Simulation summary

| Crystal | Space group | System | Method | Remark | Result | experiment |
|---|---|---|---|---|---|---|
| Cu1 S2 Sb1 | R-3m | - | MS2 | - | density of states within about 0.2 eV of the Fermi level 0.142 states/eV per atom | - |
| Fe1 Mn1 Ni2 | I-4m2 | biaxially strained by +3.6% in the (001) plane, cell otherwise fixed | PBEsol | not the ground state | mean distance to the nearest neighbour 2.559 Å; shortest distance from Fe to its first shell of neighbours 2.559 Å; longest distance from Fe to its first shell of neighbours 2.576 Å | - |
| cubic BaTiO3 | Pm-3m | -3% biaxial strain in the (110) plane | HSE06 | - | calculated smallest direct gap 2.936 eV | unstrained BaTiO3 (Pm-3m): band gap = 3.41 eV (thermal gap from high-temperature equilibrium conductivity (above 600 C), conductivity minimum vs PO2) |
| vacancy-ordered double perovskite Cs₂SnCl₆ | - | - | r²SCAN+SOC | without LO-TO splitting | top optical phonon 299 cm-1 | highest zone-centre phonon = 308 cm⁻¹ (vacancy-ordered double perovskite, powder, Raman spectroscopy) |
| B1 Be2 F2 K1 O3 | R32 | input symmetry: R32, No. 155 | PBE0@PBE | - | calculated band gap 8.83 eV | optical gap = 8.43 eV (UV absorption edge) |
| B2 HfRu | Pm-3m | -2% biaxial strain in the (110) plane | revPBE | - | density of states within about 0.2 eV of the Fermi level 0.221 states/eV per atom | - |
| O4 Sr2 Zr1 | Pbam | (010) plane strained biaxially by -0.5% | MACE-MPA-0+D3(BJ) (machine-learned potential) | - | volume 15.0 Å³/atom | - |
| Rb2AgBiCl6 | Fm-3m | - | TPSS | - | mean electron mass 0.38 m_e | - |
| cubic PbTiO3 | Pm-3m | - | PBE0 | - | calculated smallest direct gap 3.474 eV | - |
| In4Te2SeS | P3m1 | -1% biaxial strain in the (0001) plane | PBE+D3(BJ) | - | energy relative to the unstrained cell 1.533 meV/atom; mean in-plane stress, positive in tension -0.665 GPa | - |
| rock-salt LiI | - | - | PBEsol | - | volume 25.7 Å³/atom | volume = 27.00 Å³/atom (diffraction) |
| Ge3 Si2 Sn1 | Imm2 | - | LDA | doubtful: the gap is so narrow that the bands may be inverted | hole mass (harmonic mean over directions) 0.114 m_e | - |
| Ga2 O3 | Pbcn | (001) plane strained biaxially by -2.4% | PBEsol | - | volume 9.2 Å³/atom | unstrained Ga2 O3 (C2/m): volume = 10.44 Å³/atom (273 K, diffraction) |
| C2 Ti1 V1 | R-3m | - | WC | - | density of states within about 0.2 eV of the Fermi level 0.412 states/eV per atom; mean Fermi velocity 4.157 10⁵ m/s | - |
| cubic perovskite RbCoF₃ | - | - | PBE | - | net moment 0.00 μB/atom | - |
| Bi1 In1 Pd2 | Pmn2₁ | - | PBEsol | - | energy of formation -0.40 eV/atom | - |
| La1 Nb1 O4 | I4₁/a | - | PBE | - | mean electron mass 3.54 m_e | - |
| Pt3N | P6322 | - | PET-OMat-S (machine-learned potential) | - | lowest optical phonon at the zone centre (negative if imaginary) 44.66 cm⁻¹ | - |
| Al1 B1 N1 P1 | P-6m2 | +3% axial strain along [11-20] at fixed cross-section | PET-OMat-S+D3(BJ) (machine-learned potential) | - | energy relative to the unstrained cell 16.35 meV/atom; uniaxial stress, positive in tension 11.99 GPa | - |
| Cu1 Ga1 O4 Si1 | I2₁2₁2₁ | under an applied pressure of 3 GPa | optB88-vdW | doubtful | hole mass (harmonic mean over directions) 7.369 m_e | - |
| bcc Nb | - | - | PBEsol | - | volume 17.4 Å³/atom | volume = 18.56 Å³/atom (diffraction) |
| Al1 K1 S1 Te1 | Pmm2 | under an applied pressure of 3 GPa | r2SCAN | - | lattice constant a 3.794 Å; lattice constant b 4.106 Å; lattice constant c 7.641 Å; density 3.149 g/cm³; mean distance to the nearest neighbour 2.531 Å; shortest distance from K to its first shell of neighbours 2.975 Å | - |
| N2 O1 Zr2 | P1 | -1.5% [001] uniaxial strain | PBE | - | volume 12.9 Å³/atom | - |
| Mg1 S4 Zn3 | P3m1 | (0001) plane strained biaxially by -1.5% | r²SCAN+D3(BJ) | - | volume 19.6 Å³/atom | - |